crystal  symmetry  case  expt.  functional  average volume per atom [Å^3/atom]
ordered AlNb2Mo0.5W2.5  Cm, no. 8  -  -  HSEsol  15.9
L12 CrPt3  -  biaxially strained by +2.25% in the (110) plane  unstrained CrPt3 (Pm-3m): volume 14.52 Å³/atom (diffraction)  MS2  14.8
yttrium oxyselenide  P-3m1, no. 164  [11-20] axis strained uniaxially by -2%  -  DFT-PBEsol  16.7
RuIr2  I4/mmm  -  -  MS0  13.6